| compound | space group | system | method | remark | result | experiment |
|---|---|---|---|---|---|---|
| MnFe2As3 | Cmc2_1 | - | r²SCAN | - | volume 15.0 Å³/atom | - |
| TaNiIr2 | Ama2 | - | r²SCAN | - | largest atomic moment 0.18 μB; magnetisation 0.05 T; size of the spin polarisation at Fermi level 5 %; lead of parallel spins over the best other order 1 meV per magnetic atom | - |
| CaMnInO4 | Imma | - | r²SCAN+U+rVV10 | - | density 4.93 g/cm³; energy above competing phases 115 meV/atom | - |
| Li4AuCl5 | P-1 | - | r²SCANh | - | calculated band gap 3.64 eV | - |
| CsVWO6 | P2_1/m | - | r²SCAN | - | bulk modulus 77 GPa | - |
| BiB2AsO6 | P2_1 | - | HSE | - | formation energy -1.84 eV/atom | - |
| Li3Cr2MoO6 | C2/m | - | r²SCAN+rVV10 | - | volume 8.9 Å³/atom | - |
| K2ReF6 (potassium hexafluororhenate(IV)) | P-3m1 | - | r²SCAN+rVV10 | - | calculated least direct gap 2.65 eV | - |
| Ti5Sn2S12 | P2/m | - | GGA-PBEsol | - | formation energy -1.13 eV/atom | - |
| CsVF4 | P4/mmm | - | r²SCAN+U | - | density 4.23 g/cm³; energy above competing phases 5 meV/atom | - |
| MgMoN2 | P63/mmc | - | the RPA on formation and cohesion (on PBEsol's orbitals) | - | formation energy by the RPA -0.94 eV per atom; cohesive energy by the RPA 5.29 eV per atom | - |
| CsGdSiO4 | I-4 | - | r²SCAN | - | density 4.02 g/cm³; cohesive energy 5.99 eV/atom | - |
| Ca3Ac2Sn3 | P6_3/mcm | - | r²SCAN+rVV10 | - | magnetic moment 0.00 μB/atom | - |
| CsLuMo2O8 | Pccm | - | HSE | - | calculated least direct gap 5.01 eV | - |
| LaAu2ZnSi | I4mm | - | r²SCAN | - | density 10.37 g/cm³; cohesive energy 4.04 eV/atom; states at Fermi level 0.34 per eV per atom | - |
| Rb2AgIrBr6 | R-3m | - | r²SCAN+rVV10 | - | density 5.27 g/cm³; energy above competing phases 14 meV/atom; cohesive energy 3.17 eV/atom | - |
| TlCr5Se8 | C2/m | - | r²SCAN | - | largest atomic moment 2.94 μB; magnetisation 0.57 T | - |
| Gd3CrS6 | C2/m | - | GGA-PBE | - | formation energy -1.71 eV/atom | - |
| BaTiFeAs2 | Cmme | - | r²SCAN | - | volume 22.6 Å³/atom | - |
| Rb2Se3 | Cmc2_1 | - | r²SCAN+rVV10 | - | density 4.10 g/cm³; energy above competing phases -39 meV/atom; cohesive energy 2.92 eV/atom | - |
| Cr2V7O10 | P-1 | - | r²SCAN+U | - | formation energy -2.17 eV/atom | - |
| Na2MgF4 | I4/mmm | - | r²SCAN0 | - | magnetic moment 0.00 μB/atom | - |
| Cr(SeO3)2 | P-3 | - | r²SCAN | - | magnetic moment 0.00 μB/atom | - |
| K3Au5In | Imma | - | GGA-PBE | - | volume 27.0 Å³/atom | volume 25.80 Å³/atom (293 K, diffraction) |
| TbAuSn | P6_3mc | compare: structure | LDA | 4f levels left out | volume in LDA 22.20 Å³ per atom; formation energy in LDA -0.911 eV per atom | - |
| Cs2Sc5SbS10 | Pm | - | r²SCAN+rVV10 | - | density 3.55 g/cm³; energy above competing phases 17 meV/atom; cohesive energy 5.02 eV/atom | - |
| Tl6SnI10 | R3 | - | HSE | - | calculated band gap 1.97 eV | - |
| Ba2ReTcO6 | Fm-3m | transition: Curie | r²SCAN linear response, mean field | - | mean-field Curie temperature by linear response 1337 K | - |
| Tl2ThCl6 | C2/c | - | r²SCAN+rVV10 | - | volume 27.4 Å³/atom | - |
| Ac2NCl3 | Ibam | - | HSE | - | calculated band gap 4.27 eV | - |
| NdTeCl | P4/nmm | - | GGA-PBE | - | density 6.15 g/cm³; energy above competing phases 9 meV/atom | - |
| Rb2InCrF6 | Fm-3m | - | HSE | - | narrowing of the HSE06 gap on aligning the spins 0.21 eV; HSE06 gap with parallel spins 3.89 eV | - |